Computed values

r²SCAN run on Ru3CuAl2 (space group P-3m1), (10-10) surface, 3.6 Å film finished: work function = 4.50 eV
GGA-PBEsol run on NiCu3Al3 (space group R3m, No. 160) finished: bulk modulus = 136 GPa
HSE run on CdInPSe (space group R3m, No. 160), (11-20) surface, slab thickness = 10.5 Å finished: mean distance to the nearest neighbour = 2.548 Å, distance between the film's outermost nuclei = 8.903 Å, shortest distance between two atoms = 2.480 Å
GGA-PBEsol run on BaZrO3 (space group I4/mcm, No. 140), Ir_Zr center, 1-in-6 replacement (remark: doubtful: the moment doesn't fit the electron count, so bands are partly filled on this k-mesh) finished: net spin moment of the cell = 0.875 μB, largest spin moment on one atom = 0.429 μB
r2SCAN+D4 run on InGaNAs (space group Pmc2_1, No. 26), (1 1 0) surface, slab thickness = 13.2 Å finished: surface energy = 0.83 J/m2
r²SCAN run on Sr4Mg3Zn2 (space group C2/m) finished: volume = 33.3 Å³/atom
SOGGA11 run on UNi2Al3 (space group Cmmm, No. 65), Sc_U center, 1-in-6 replacement finished: spin polarisation near the Fermi level = 7.74 %, net spin moment of the cell = 1.466 μB
r2SCAN+D3(BJ) run on Sb3AsTe3 (space group C2/m, No. 12), neutral Sb_As center, 42-atom host supercell finished: density of states within about 0.4 eV of the Fermi level = 0.154 states/eV per atom
GGA-PBEsol run on Cs2AgCuCl6 (space group I4/mmm) finished: formation energy = -1.19 eV/atom
LDA run on FeCoGaSi (space group F-43m), (110) surface, 5.9 Å film (remark: doubtful: it includes the strain energy of another functional's geometry) finished: surface energy = 1.91 J/m2
r²SCAN run on Fe13Ga3 (space group Amm2, No. 38), Cd_Ga center (next to 12 Fe and 2 Ga), 1-in-6 replacement finished: lattice constant a = 8.240 Å, lattice constant b = 5.725 Å, lattice constant c = 8.360 Å, mean distance from the doped site to its 14 nearest neighbours = 2.739 Å, change in volume per atom = 1.603 %
r²SCAN run on Hf6ZrNbN8 (space group Cm, No. 8), neutral Zr_Hf center (site 2 of 6), 48 atoms per supercell, pure elements as reference finished: formation energy = -0.18 eV
r²SCAN run on cubic perovskite BaNbO3 (space group Pm-3m, No. 221) finished: volume = 13.8 Å³/atom; vs expt.: volume = 13.18 Å³/atom (diffraction)
HISS run on RbTl2Tb3S6 (space group C2/m, No. 12) finished: calculated band gap = 2.57 eV
GGA-PBEsol run on Ir8Rh (space group I4/mmm, No. 139), (1 0 0) surface, slab thickness = 8.1 Å finished: surface energy = 3.39 J/m2
TM run on PtCuAl4 (space group C2/m, No. 12), (1 0 0) surface, slab thickness = 20.2 Å finished: density of states within about 0.2 eV of the Fermi level = 0.380 states/eV per atom
HSE run on W2SnS4Se2 (space group P1, No. 1), Cl_S center (site 4 of 4), 1-in-16 replacement (remark: doubtful: it includes the strain energy of another functional's geometry) finished: substitution energy = 0.07 eV
r²SCAN run on RhPd4Ni4 (space group I4/mmm, No. 139), (1 1 0) surface, slab thickness = 22.4 Å finished: net magnetic moment = 0.68 μB/atom
MS-B86bl run on IrRh3 (space group I4/mmm), (100) surface, 9.5 Å film (remark: doubtful: it includes the strain energy of another functional's geometry) finished: surface energy = 2.82 J/m2
LDA run on Nb5Pd4Au (space group P4/mmm, No. 123), (1 1 0) surface, slab thickness = 7.9 Å finished: density of states within about 0.2 eV of the Fermi level = 1.039 states/eV per atom
r²SCAN run on ordered InCl0.6I0.4 (space group C2/m, No. 12) finished: volume = 36.2 Å³/atom
r²SCAN run on ZrCr6Ge6 (space group P6/mmm, No. 191) finished: density of states within about 0.4 eV of the Fermi level = 0.726 states/eV per atom
GGA-PBEsol run on CaCu8As4 (space group I4/m, No. 87) (remark: without LO-TO splitting) finished: highest zone-center phonon frequency = 251 cm-1
GGA-PBEsol run on Ag7Cu2 (space group P-1, No. 2), (0 1 0) surface, slab thickness = 9.6 Å finished: work function = 4.23 eV